Calculated properties

GeSi$_{3}$ [Imm2], under biaxial strain of +0.5% in the (010) plane by SevenNet-0 (machine-learned potential) (remark: without LO-TO splitting) -> highest-frequency Γ mode without LO–TO splitting 390 1/cm; vs measured: Si0.75Ge0.25 (diamond-type random alloy, Fd-3m): highest zone-centre phonon = 502 cm⁻¹ (film, 300 K, Raman scattering)
TaCo$_{2}$Al [P4/mmm] by EAM (force field) (remark: doubtful: it relaxed to a cell whose proportions differ from the given one's by over 8%; without LO-TO splitting) -> highest-frequency Γ mode without LO–TO splitting 284 1/cm
HfGeO$_{4}$ [Cmmm], under biaxial strain of -1.5% in the (001) plane by LDA (remark: without LO-TO splitting) -> highest-frequency Γ mode without LO–TO splitting 852 1/cm
AsTe [Fm-3m], -0.5% biaxial strain in the (001) plane by PBEsol (remark: without LO-TO splitting) -> highest-frequency Γ mode without LO–TO splitting 156 1/cm
Cd2AsH [P4/mmm] by PBE (remark: without LO-TO splitting) -> highest-frequency Γ mode without LO–TO splitting 475 1/cm
beta-Si$_{3}$N$_{4}$ by PBEsol (remark: without LO-TO splitting) -> highest-frequency Γ mode without LO–TO splitting 1041 1/cm; vs measured: highest zone-centre phonon = 1047 cm⁻¹ (Raman)
In2PAs [P-4m2], +1.2% shear strain between [110] and [001] by RPBE (remark: without LO-TO splitting) -> highest-frequency Γ mode without LO–TO splitting 275 1/cm
InGaSSe, two-dimensional crystal by SCAN (remark: without LO-TO splitting) -> highest-frequency Γ mode without LO–TO splitting 320 1/cm
WMoTe$_{4}$ [Pmma], +0.5% [001] uniaxial strain by rVV10 (remark: without LO-TO splitting) -> highest-frequency Γ mode without LO–TO splitting 265 1/cm
MnFe$_{2}$Pd$_{3}$ [P2/m] by PET-OMat-S (machine-learned potential) (remark: without LO-TO splitting) -> highest-frequency Γ mode without LO–TO splitting 234 1/cm
Ca2SbNbTe6 [P-3m1] by PET-OMat-S (machine-learned potential) (remark: without LO-TO splitting) -> highest-frequency Γ mode without LO–TO splitting 168 1/cm
B2 RuAl [Pm$\bar{3}$m] by PBE (remark: without LO-TO splitting) -> highest-frequency Γ mode without LO–TO splitting 308 1/cm
MgCdSTe [P3m1], under biaxial strain of +3% in the (0001) plane by PW91 (remark: without LO-TO splitting) -> highest-frequency Γ mode without LO–TO splitting 327 1/cm
AsGa2AlN4 [Pm] by PET-MAD-S 1.6 (machine-learned potential) (remark: without LO-TO splitting) -> highest-frequency Γ mode without LO–TO splitting 877 1/cm
SrCd$_{2}$As$_{2}$ [P$\bar{3}$m1], uniaxially strained by +3% along [1$\bar{1}$00], zero transverse strain by PBEsol (remark: without LO-TO splitting) -> highest-frequency Γ mode without LO–TO splitting 162 1/cm
AuLi$_{3}$Se$_{2}$ [Cmme] by PET-OMat-S (machine-learned potential) (remark: without LO-TO splitting) -> highest-frequency Γ mode without LO–TO splitting 510 1/cm
La$_{4}$P$_{2}$Se$_{3}$ [P$\bar{6}$m2] by MACE-MPA-0 (machine-learned potential) (remark: without LO-TO splitting) -> highest-frequency Γ mode without LO–TO splitting 209 1/cm
L10 NiFe, under biaxial strain of +1% in the (001) plane, other dimensions fixed by PET-OMat-S (machine-learned potential) (remark: without LO-TO splitting) -> highest-frequency Γ mode without LO–TO splitting 272 1/cm
MgI$_{2}$, two-dimensional crystal, +0.8% in-plane uniaxial strain perpendicular to the shortest lattice vector by MACE-MPA-0 (machine-learned potential) (remark: without LO-TO splitting) -> highest-frequency Γ mode without LO–TO splitting 295 1/cm
Si$_{2}$NbTa$_{2}$C$_{5}$ [Imm2] by PET-OMAD-S (machine-learned potential) (remark: without LO-TO splitting) -> highest-frequency Γ mode without LO–TO splitting 743 1/cm
2H-WSe$_{2}$, uniaxially strained by -3.6% along [0001], zero transverse strain by PBE+D3(BJ) (remark: without LO-TO splitting) -> highest-frequency Γ mode without LO–TO splitting 310 1/cm; vs measured: unstrained WSe2 (P63/mmc): highest zone-centre phonon = 310 cm⁻¹ (resonant Raman scattering)
zinc blende GaAs [F$\bar{4}$3m] by PBE (remark: without LO-TO splitting) -> highest-frequency Γ mode without LO–TO splitting 252 1/cm; vs measured: highest zone-centre phonon = 267.5 cm⁻¹ (zone-centre TO phonon)
CaSe [Fm$\bar{3}$m] by LDA (remark: without LO-TO splitting) -> highest-frequency Γ mode without LO–TO splitting 192 1/cm; vs measured: highest zone-centre phonon = 168 cm⁻¹ (single crystal, infrared reflection)
Ga$_{2}$AlN$_{3}$ [P3m1], under biaxial strain of +3% in the (0001) plane, other dimensions fixed by PBEsol (remark: without LO-TO splitting) -> highest-frequency Γ mode without LO–TO splitting 709 1/cm